rock salt titanium carbide
functional: LAK
incompressibility: 263 GPa
experiment: bulk modulus = 242 GPa (NaCl structure, from elastic constants)

thortveitite-type yttrium pyrosilicate, +0.8% biaxial strain in the (100) plane
functional: MACE-MPA-0+D3(BJ) (machine-learned potential)
atomic volume: 13.3 Å³ per atom
experiment: unstrained Y2Si2O7 (C2/m): volume = 12.91 Å³/atom (100 K, diffraction)

TiHfPb2O6 in R3m, No. 160
functional: LDA
theoretical Eg: 2.41 eV

Mo3WHf2N6 in P3m1, No. 156
functional: r2SCAN
density of states within about 0.4 eV of the Fermi energy: 0.387 states/eV per atom

BiCd2 in P6/mmm, No. 191
functional: r2SCAN
atomic volume: 26.4 Å³ per atom

hexagonal gallium phosphide, +2.4% uniaxial strain along [11-20]
functional: PBEsol
remark: doubtful
total (electronic + ionic) dielectric constant: 12.5
experiment: unstrained GaP (zincblende, F-43m): static permittivity = 11.1 (298 K)

Ga4Se3S in R3m
functional: LDA (VWN)
theoretical Eg: 0.71 eV

Ni3Co3Fe2 in P-4m2, No. 115, +0.5% biaxial strain in the (001) plane
functional: LDA
DOS spin polarization near EF: -30.09 %
largest local spin magnetic moment μ_spin: 2.572 Bohr magnetons
E(ε) − E(0): 0.351 meV/atom
mean in-plane normal stress in the tension-positive convention: 1.409 GPa

CZTS in I-42m, No. 121
functional: PBEsol
atomic volume: 19.4 Å³ per atom
experiment: Cu2ZnSnS4 (I-4): volume = 20.02 Å³/atom (293 K, diffraction)

Zn2AsBr in R3m, No. 160
functional: HSE06
theoretical Eg: 0.29 eV

NbOS, two-dimensional crystal, +1.2% biaxial strain in its plane
functional: PBEsol
theoretical Eg: 0.00 eV

CsCl-type HfCo
functional: PBEsol
remark: not the ground state
net spin moment: 0.13 μB/atom

Si11C in Pm, No. 6, +0.5% biaxial strain in the (001) plane
functional: PBE
atomic volume: 18.7 Å³ per atom

V3B4 in Immm, No. 71
functional: PW91
density of states within about 0.2 eV of the Fermi energy: 0.415 states/eV per atom

Mo2S3Te in P3m1
functional: HSE06@PBE
theoretical Eg: 0.84 eV

Al2GeSiO7 in Cm, No. 8
functional: r2SCAN
atomic volume: 10.4 Å³ per atom

NbTa2Si6 in C222, No. 21
functional: r2SCAN
density of states within about 0.2 eV of the Fermi energy: 0.322 states/eV per atom

Zn3Ti2Li3 in P4mm, No. 99
functional: LDA
remark: doubtful: it includes the strain energy of another functional's geometry
heat of formation: 0.15 eV atom⁻¹

NbTaNa2O6 in P4/m, No. 83
functional: PBE
electron band mass: 0.43 m₀

marcasite-type iron diselenide in Pnnm, No. 58, -1.5% uniaxial strain along [001]
functional: LDA
remark: doubtful; without LO-TO splitting
top zone-centre optical mode: 343 cm^-1

MoSSe in P3m1, No. 156
functional: PET-MAD-S 1.6+D3(BJ) (machine-learned potential)
heat of formation: -0.90 eV atom⁻¹

spinel magnesium gallate
functional: PBEsol
atomic volume: 10.4 Å³ per atom

ZnMnS2 in Cm, No. 8, -0.75% biaxial strain in the (001) plane
functional: PBEsol
net spin moment: 0.00 μB/atom

Al2Ga2Sb3As in Cm, No. 8
functional: r2SCAN
direction-averaged hole mass mh (harmonic mean): 0.131 m₀